Cr1 Hf2 In1 (space group P4/mmm, tetragonal), ε_[100] = +1.6%, uniaxial by HSE06 -> frequency of the lowest Γ-point optical mode (negative values denote imaginary frequencies) 77.40 cm⁻¹
Ge4 O9 Sn1 (space group C2, monoclinic) by r2SCAN+rVV10 (remark: doubtful) -> harmonic mean of the directional hole effective masses 2.850 m_e
Br1 C2 K1 N2 (space group C2/m, monoclinic) by WC -> E_form 0.09 eV atom⁻¹
C2 In1 Mg1 Ti4 (space group P-6m2, hexagonal) by LDA (remark: doubtful: it includes the strain energy of another functional's geometry) -> E_form -0.63 eV atom⁻¹
F2 H3 (space group P1, triclinic), under 4.5 GPa by DD-r2SCANH -> calculated energy gap 14.76 eV
Cd1 S4 Zn3 (space group P-4m2, tetragonal) by HSE06 -> calculated energy gap 2.90 eV; vs observed: Cd0.25Zn0.75S (alloy, P63mc): band gap 3.2 eV (film, optical absorption)
rutile FeO2 by v2-sregTM (remark: not the ground state; doubtful) -> DOS within ~0.4 eV of EF 0.800 states/eV per atom
Cs2 I4 Se1 (space group I4/mmm, tetragonal), +2.4% (001) biaxial strain, out-of-plane dimension fixed by HSE06 (remark: without LO-TO splitting) -> top zone-centre optical mode 136 cm⁻¹
Al1 F1 O4 Sr3 (space group I4/mcm, tetragonal) by PBEsol -> volume per atom 13.9 A^3/atom
Ga1 S2 Sb3 Se2 Te2 (space group Cm, monoclinic) by r2SCAN+D3(BJ) (remark: doubtful) -> me* 0.41 m_e
Ca1 La1 Mg4 (space group Immm, orthorhombic) by vdW-DF-C09 -> volume per atom 28.0 A^3/atom
Al1 As1 Ca1 O1 (space group P63mc, hexagonal) by PBEsol -> Debye temperature (elastic) 433.9 K
Al2SnGeSe3S (space group Cm) by r²SCAN -> average bond length from Sn to its 6 closest atoms 3.071 Å, average bond length from Ge to its 6 closest atoms 2.958 Å
Cr1 Ge1 Zr1 (space group I4/mmm, tetragonal) by SevenNet-0 (machine-learned potential) -> maximum zone-centre phonon frequency ω_max of the modelled cell 316.5 cm⁻¹
Ag1 Hf4 N2 S1 (space group P-6m2, hexagonal) by BLYP -> DOS within ~0.2 eV of EF 0.505 states/eV per atom
Nb3Mo2Co (space group P4/mmm) by r2SCAN+rVV10 -> volume per atom 15.8 A^3/atom
Ag2 Mg1 Sn1 Te4 (space group I-4, tetragonal), ε_[100] = -2.4%, uniaxial by PBE0 -> calculated energy gap 1.73 eV
Zn3TeS2 (space group I212121) by r²SCAN -> me* 0.15 m_e
Pt1 Rh5 (space group P4/mmm, tetragonal) by PBEsol -> DOS within ~0.4 eV of EF 1.415 states/eV per atom
BaSr2S3 (space group Immm) by PBEsol -> static εr 13.0
Al2 Ga1 In1 (space group P4/mmm, tetragonal) by SevenNet-l3i5 (machine-learned potential) -> volume per atom 19.6 A^3/atom
C1 Cd1 Nb2 (space group P63/mmc, hexagonal) by HSE06 -> DOS within ~0.2 eV of EF 0.312 states/eV per atom
MgCaS2 (space group R-3m) by r²SCAN -> crystallographic density Dx 2.634 g cm⁻³, mean nearest-neighbour distance 2.690 Å, unit cell dimension a 3.855 Å, c-axis length 18.88 Å, average of the 6 shortest interatomic distances from the Mg site 2.652 Å
Bi1 Te1 Y2 (space group R-3m, rhombohedral) by SevenNet-l3i5 (machine-learned potential) -> incompressibility 53 GPa
Ga1 Mg1 N1 O1 (space group Pca21, orthorhombic) by r²SCAN -> frequency of the lowest Γ-point optical mode (negative values denote imaginary frequencies) 139.4 cm⁻¹, mean electronic dielectric constant ε∞ 4.030, directionally averaged long-wavelength refractive index 2.007
Br2 I1 La1 (space group R-3m, rhombohedral) by DD-RSH-CAM -> calculated energy gap 4.04 eV
Cu2 Pd5 Pt1 (space group I4/mmm, tetragonal) by r²SCAN -> crystallographic density Dx 12.51 g cm⁻³, mean nearest-neighbour distance 2.715 Å, unit cell dimension a 5.439 Å, c-axis length 7.665 Å, average bond length from Pd to its 12 closest atoms 2.716 Å, average bond length from Pt to its 12 closest atoms 2.716 Å
Cd1 I4 Na2 (space group Cmmm, orthorhombic) by PBEsol -> E_form -1.13 eV atom⁻¹
Mg3 Rh1 Si2 Y3 (space group P-62m, hexagonal) by HSE12s -> DOS within ~0.2 eV of EF 0.411 states/eV per atom
BaSrAu2 (space group P4/mmm) by PET-OMat-S (machine-learned potential) -> volume per atom 30.7 A^3/atom
beta-GaN by Stillinger-Weber (force field) -> volume per atom 11.5 A^3/atom; vs observed: GaN (P63mc): volume 11.52 Å³/atom (diffraction)
Ba1 Sb2 Sr2 (space group P-3m1, trigonal) by PET-OMAD-S (machine-learned potential) (remark: without LO-TO splitting) -> top zone-centre optical mode 128 cm⁻¹